Calculated properties

Zn3SO2 (Pm, No. 6) by r²SCAN → formation energy -1.32 eV/atom
Y2LuGaN (P4/mmm, No. 123) by r²SCAN → mean atomic volume 20.6 Å³ per atom
Ca2Ag3La (P4/mmm, No. 123), in the Ca2Mg3La lattice by LDA → density of states N(E) averaged over approximately E_F ± 0.2 eV 0.804 states/eV per atom
BeZn5S6 (P3m1, No. 156) by HSE06 → electron band mass 0.22 mₑ
Mg3ZnSe4 (R-3m, No. 166), at a pressure of 2.5 GPa by RS-DDH → computed band gap 1.87 eV
Co2PdSn4 (R-3m, No. 166), (0001)-plane biaxial strain: +2.25% by HSE06 → mean atomic volume 19.0 Å³ per atom
La2Rh (R-3m) by TM → density of states N(E) averaged over approximately E_F ± 0.2 eV 1.066 states/eV per atom, mean magnitude of the group velocity on the Fermi surface 3.662 10⁵ m/s
Ca3SnPb2Te6 (C2/m, No. 12) by PBEsol → aggregate compressional wave velocity V_P 3.523 km s⁻¹, transverse wave speed c_T in a polycrystalline solid 1.997 km s⁻¹, Debye temperature derived from elastic moduli 208.1 K
wurtzite CdS, -0.75% [1-100] uniaxial strain by WC → computed smallest valence-to-conduction band gap at the same k-point 0.979 eV; vs expt.: unstrained CdS (wurtzite, P63mc): band gap = 2.42 eV (at Γ)
GdIr3Pt2 (P6/mmm, No. 191) by MACE-MPA-0 (machine-learned potential) → lowest zone-center optical phonon frequency (negative if imaginary) 31.04 cm-1
Ti2NbNi (Cmmm) by vdW-DF3-opt1 → mean atomic volume 14.9 Å³ per atom
Ga5AlAs2Sb4 (P3m1, No. 156) by HSE06 → elastic tensor component C33 122.3 GPa, elastic tensor component C44 33.14 GPa, ν_VRH 0.238, calculated Vickers hardness (empirical relation) 5.551 GPa, aggregate compressional wave velocity V_P 4.541 km s⁻¹, transverse wave speed c_T in a polycrystalline solid 2.661 km s⁻¹
LuSc2InN4 (I4/mmm, No. 139) by PBEsol (remark: doubtful: two programs disagree under PBEsol) → harmonic average of the effective mass of holes over crystal directions 0.381 mₑ
In2AlP2Sb (P3m1, No. 156), in the In2GaP2Sb lattice by MS-B86bl → density of states N(E) averaged over approximately E_F ± 0.2 eV 0.030 states/eV per atom
BeMgSn2P4 (I-42m, No. 121) by rVV10 (remark: without LO-TO splitting) → ω_max(Γ) 513 cm-1
TiNbMo3 (R3m, No. 160) by OFR2 → mean atomic volume 15.9 Å³ per atom
MgBe3Se4 (P-43m) by PET-OMAD-S (machine-learned potential) → arithmetic mean of the Voigt and Reuss shear moduli 34.84 GPa, Young's modulus (Voigt–Reuss–Hill average) 89.04 GPa, highest zone-center phonon frequency of the computed cell 539.9 cm-1, mixing energy relative to MgSe and BeSe in the F-43m structure 67.71 meV atom⁻¹, ν_VRH 0.278, aggregate compressional wave velocity V_P 5.322 km s⁻¹
AuBO2 (C2/m), on the lattice of AgBO2 by PBEsol → computed smallest valence-to-conduction band gap at the same k-point 1.219 eV
Cs2ZrBr5I (I4mm, No. 107) by LDA → ε_∞ (isotropic average) 3.647, static refractive index n(0) averaged over directions 1.910, optical birefringence (extraordinary minus ordinary) 0.041
RbKAuAs (P21/m), -2.25% biaxial strain in the (010) plane by LDA → computed smallest valence-to-conduction band gap at the same k-point 0.820 eV
Pb6S5 (C2/m, No. 12), (001)-plane biaxial strain: +2% by PET-OMAD-S (machine-learned potential) → lowest zone-center optical phonon frequency (negative if imaginary) 27.27 cm-1
PbSiO3 (Pm-3m, No. 221) by B3PW91 → mean atomic volume 10.2 Å³ per atom; vs expt.: PbSiO3 (P2/c): volume = 14.79 Å³/atom (diffraction)
BeInAlTe2Se2 (C2, No. 5) by r²SCAN (remark: doubtful) → ε_∞ (isotropic average) 7.007, static refractive index n(0) averaged over directions 2.647
MgZnSe2 (R-3m, No. 166), (10-10)-plane biaxial strain: -3.6% by SevenNet-l3i5 (machine-learned potential) → strain energy 13.34 meV atom⁻¹, mean in-plane stress σ_∥ (positive = tensile) -3.941 GPa